When NiAg (R-3m) (+3% equibiaxial strain in (11-20), other strain components zero) is calculated with r2SCAN (remark: doubtful: it includes the strain energy of another functional's geometry), the strain energy is 44.84 meV/atom.

In experiments on unstrained NbO2 (I41/a), the volume is 11.69 Å³/atom (diffraction). When NbO2 (I41/amd) (under biaxial strain of -1% in the (001) plane) is calculated with PBE+D3(BJ)-ATM, the cell volume per atom is 11.6 Å^3/atom.